{"compound": "orthorhombic YZn3", "space_group": "Pnma", "measured": "formation enthalpy = -158.2 kJ/mol, or -0.4099 eV/atom (powder, 298 K, zinc vapour pressure by dew point)", "method": "HSE06 hybrid DFT", "remark": "doubtful: it includes the strain energy of another functional's geometry", "enthalpy of formation [eV per atom]": -0.38}